Computed values

formula  symmetry  case  theory  remark  phonon-limited basal-plane resistivity at 300 K [μΩ·cm]  e-ph resistivity at 300 K (I ∥ c) [μΩ·cm]  λ  electronic MFP λ$_{e}$ (T = 300 K) [nm]  expt.
Zr$_{2}$HfC$_{2}$N  #164  -  DFT (r2SCAN)  -  10.20  15.91  0.309  14.43  -
PdNiGe  #129  -1% uniaxial strain parallel to [001]  DFT (r2SCAN)  -  10.91  11.94  0.119  25.14  -
Pt$_{4}$GaSi  #123  -  DFT (r2SCAN)  -  3.006  2.912  0.102  61.28  -
MgLaRhSi$_{2}$  #119  -  DFT (r2SCAN)  -  25.25  25.60  0.257  8.995  -
Au$_{3}$Pt  #139  -  DFT (PBEsol)  -  2.661  2.052  0.106  45.23  -
Sc$_{3}$S$_{2}$  #166  +2.4% uniaxial strain parallel to [0001]  DFT (PBEsol)  -  101.8  65.58  0.397  2.606  -
La$_{2}$RhNiB$_{2}$N$_{2}$  #115  -  DFT (r2SCAN)  -  25.73  19.97  0.416  7.792  -
NbIr$_{5}$Al$_{4}$  #123  -  DFT (r2SCAN)  -  4.645  5.566  0.324  48.16  -
La$_{4}$Sc  #87  -  DFT (PBEsol)  doubtful  130.1  100.2  1.326  1.190  -
lutetium nickel borocarbide  #139  +1.5% uniaxial strain parallel to [001]  DFT (PBEsol)  -  40.21  38.75  1.058  3.162  unstrained LuNi2B2C (I4/mmm): resistivity 46.8 μΩ cm (single crystal, in the basal plane, 295 K, in-plane resistivity), resistivity 47 μΩ cm (single crystal, 300 K), electron–phonon coupling constant 1.14 (single crystal, by McMillan's formula, from Tc and the Debye temperature)
Ca2Mg3Cu  R-3m  -  DFT (r2SCAN)  -  11.46  12.06  0.282  11.99  -
CuNiSb  P4/nmm  -  DFT (r2SCAN)  -  14.85  14.76  0.393  6.731  -
IrPtCu$_{6}$  #123  -  DFT (r2SCAN)  -  8.484  7.810  0.232  12.08  -
WCu$_{2}$Ag  #123  with the lattice vectors of WPd$_{2}$Ag  DFT (r2SCAN)  -  15.59  28.83  0.422  7.524  -
YRhInGa4  P4/mmm  -  DFT (r2SCAN)  -  13.12  20.38  0.301  12.15  -
TiTa2W3  P-3m1  -  DFT (r2SCAN)  -  17.14  23.09  0.634  4.565  -
AgAl$_{4}$  #187  -  DFT (r2SCAN)  -  5.922  10.74  0.428  13.99  -
Ti2GaN  P63/mmc  -  DFT (PBEsol)  -  19.94  21.14  0.257  8.621  -
IrAl  #156  -  DFT (r2SCAN)  -  16.53  37.93  0.512  5.158  -
Mg6Ag2Pd  P-3m1  on the lattice of Mg6Rh2Pd  DFT (PBEsol)  -  3.790  4.821  0.186  26.16  -
W2GeSi3  P4/nmm  -  DFT (r2SCAN)  -  15.67  10.41  0.095  39.58  -
Ba3Mg2  P-3m1  -  DFT (PBEsol)  -  99.38  126.9  0.669  2.437  -
Ru$_{3}$Si  #123  -  DFT (PBEsol)  -  16.90  22.18  0.656  5.835  -
TiTa$_{3}$C$_{2}$P$_{2}$  #156  -  DFT (r2SCAN)  -  16.62  15.47  0.303  10.42  -